DFT results

GGA-PBE predicts that ordered Cd$_{0.5}$Zn$_{0.5}$Te (#156) has a volume of 32.5 Å³ per atom.
GGA-PBEsol gives CoRu (#65) (at 6 GPa) a lattice constant a of 2.682 Å, a lattice constant b of 4.299 Å, a lattice constant c of 4.207 Å, a density of 10.96 g/cm³, a mean distance to the nearest neighbour of 2.495 Å and a mean distance from the Ru site to its 8 nearest neighbours of 2.514 Å.
GW (G0W0@PBEsol) gives wurtzite MgO a computed smallest direct gap of 5.693 eV. As measured, MgO (Fm-3m) has a band gap of 7.8 eV.
DFT-LDA predicts that ordered CdS$_{0.25}$Se$_{0.5}$Te$_{0.25}$ (#156) (remark: without LO-TO splitting) has a highest zone-center phonon frequency of 287 cm⁻¹.
GGA-PBEsol gives HfAu$_2$ (#139) (at 2 GPa) a volume of 17.7 Å³ per atom.
revTPSS gives WMo$_2$ (#69) (on the lattice of NbMo2) a density of states within about 0.2 eV of the Fermi level of 0.547 states/eV per atom and a mean Fermi velocity of 7.298 10⁵ m/s.
PET-OMAD-S (machine-learned potential) gives CaMg$_2$Sb$_2$ (#164) (on the lattice of CaMg2Bi2) a bulk modulus of 32 GPa.
PBE0 gives rock-salt LiCl (Fm-3m) a computed band gap of 8.74 eV. When it is measured, the band gap is 9.4 eV (NaCl structure).